1. cubic LiNaSe (space group #216): DFT-PBEsol bulk modulus B$_{0}$ 29 GPa
2. 3C-CSi (space group #216), -2% [110] uniaxial strain: PBE+D3 (remark: doubtful) conduction-band effective mass 0.29 m_e; vs measured: unstrained CSi (zincblende, F-43m): electron mass 0.31 m_e
3. Pt (space group Fm-3m): DFT (r2SCAN) C44 58.86 GPa, free-carrier plasma energy averaged over all directions 8.840 eV, (ρλ)_avg over directions 3.610 10⁻¹⁶ Ω m², ν$_{VRH}$ 0.410, longitudinal sound speed in the polycrystalline material 4.020 km s⁻¹, speed of sound (shear waves, polycrystal) 1.567 km s⁻¹; vs measured: C44 76.5 GPa (fcc), plasma energy 6.6 eV (300 K, infrared Drude fit), Poisson's ratio 0.38 (293 K), longitudinal speed of sound 4080 m/s, or 4.08 km/s (fcc, 293 K), transverse speed of sound 1.7 km/s
4. cubic perovskite KZnF3: PET-OMAD-S (machine-learned potential) bulk modulus B$_{0}$ 77 GPa; vs measured: bulk modulus 77.6 GPa (from measured elastic constants)
5. chalcopyrite InLiTe$_{2}$: HSE06@PBE calculated lowest direct band-gap energy E$_{dir}$ 2.211 eV; vs measured: band gap 1.46 eV (chalcopyrite)
6. 2H-AlN: DFT (r2SCAN) harmonic mean of the directional hole effective masses 0.660 m_e
7. γ-MoC (space group P-6m2): DFT-PBEsol lattice parameter along the a axis 2.893 Å, unit-cell edge length c 2.807 Å, crystal density 8.809 g/cm3, mean distance to the closest neighbouring atom 2.182 Å; vs measured: a = 2.9 Å (γ, hexagonal), density 8.7 g/cm³ (γ, hexagonal)
8. tetragonal Pt$_{2}$Si (space group #139): DFT-PBEsol mean atomic volume 15 Å^3/atom; vs measured: volume 15.49 Å³/atom (diffraction)
9. rock-salt TiN (space group Fm-3m), at 5 GPa: GFN1-xTB (tight binding) mean atomic volume 9 Å^3/atom; vs measured: TiN (Fm-3m) at ambient pressure: volume 9.49 Å³/atom (diffraction)
10. InSn (space group P4/mmm): r²SCAN+rVV10 density of states N(E) averaged over approximately E$_{F}$ ± 0.4 eV 0.497 states/eV per atom
11. cubic CCdTi$_{3}$ (space group #221): DFT (LDA) frequency of the lowest Γ-point optical mode (negative values denote imaginary frequencies) 164.2 cm⁻¹
12. orthorhombic As$_{4}$BaPd$_{4}$Sr (space group #65): DFT-PBEsol crystal density 7.882 g/cm3, mean distance to the closest neighbouring atom 2.703 Å, lattice parameter along the a axis 6.245 Å, unit-cell parameter b 10.30 Å, unit-cell edge length c 6.223 Å, average distance d$_{avg}$ from Sr to the 16 nearest atoms 3.378 Å
13. rock-salt CdO, +1.5% (111) biaxial strain: DFT (r2SCAN) (remark: doubtful: so small a gap may close between the k-points) calculated bandgap 0.1 eV; vs measured: unstrained CdO (Fm-3m): optical gap 2.5 eV
14. SrRh2Ge2 (space group I4/mmm): DFT-PBEsol density of states N(E) averaged over approximately E$_{F}$ ± 0.2 eV 0.306 states/eV per atom, G$_{VRH}$ 62.22 GPa, Young's modulus (Voigt–Reuss–Hill average) 154.1 GPa, C11 195.4 GPa, C12 82.00 GPa, C13 59.80 GPa
15. hexagonal In$_{2}$La (space group #194): PW91 density of states N(E) averaged over approximately E$_{F}$ ± 0.2 eV 0.679 states/eV per atom
16. wurtzite OZn: DFT-PBE harmonic mean of the directional hole effective masses 0.398 m_e; vs measured: hole mass 0.59 m_e (wurtzite)